Computed values

- EuGa (C2/m): DFT-PBE volume 26.0 A^3/atom [observed: EuGa (P-1): volume 27.53 Å³/atom (diffraction)]